DFT results

- Rb2BeF4 (Pnma): r²SCAN+rVV10 V/N 15.9 Å^3/atom; vs experiment: volume 16.21 Å³/atom (diffraction)
- KAlGe3O8 (P42/m): r²SCAN+rVV10 theoretical minimum vertical gap between the valence and conduction bands 4.19 eV
- NaBaTeF (P4/nmm): r²SCAN+rVV10 net magnetic moment μ 0.00 Bohr magnetons per atom
- Sr₂FeO₂(BO₃) (Ima2): r²SCAN+U maximum local moment m_max 3.90 μ_B, saturation magnetisation μ_0M_s 0.00 T, energy gain of the FM state over the most stable alternative spin configuration -202 meV per magnetic atom
- LiNi₂FeO₄ (Pmm2): r²SCAN+U maximum local moment m_max 3.92 μ_B, saturation magnetisation μ_0M_s 0.00 T, energy gain of the FM state over the most stable alternative spin configuration -118 meV per magnetic atom
- CsK₂Zn₃As₃ (Cm): HSEsol theoretical minimum vertical gap between the valence and conduction bands 1.08 eV, ρ_calc 4.25 g cm⁻³, ΔE vs. competing phases 17 meV per atom
- NH4Br3 (Pnma): r²SCAN+D4 V/N 17.0 Å^3/atom
- Cu8In2S9 (P-3m1): r2SCAN V/N 18.8 Å^3/atom
- LaPtSb (F-43m): r²SCAN+rVV10 bulk elastic modulus 96 GPa
- germanium dioxide (I4₁32): PBE V/N 32.4 Å^3/atom; vs experiment: GeO2 (P42/mnm): volume 9.22 Å³/atom (diffraction)
- Tl2ThCl6 (Fm-3m): r2SCAN net magnetic moment μ 0.00 Bohr magnetons per atom
- Li₂MnFeO₄ (P-1): r²SCAN+U ΔEf -2.04 eV/atom